HSE06 gives SrIn2O4 (No. 227) a static dielectric constant of 9.5. When SrIn2O4 (Pnma) is measured, the static permittivity is 11.2 (polycrystal, infrared reflectivity).
r²SCAN gives Cd3Po2Se (No. 44) a magnetic moment of 0.00 μB/atom.
PBEsol gives Zr6RuSb2 (P-62m) a resistivity at 300 K of 98.1 μΩ cm.
r²SCAN+rVV10 predicts that HfZr2N4 (R-3m) (remark: without LO-TO splitting) has a highest zone-center phonon of 697 cm-1.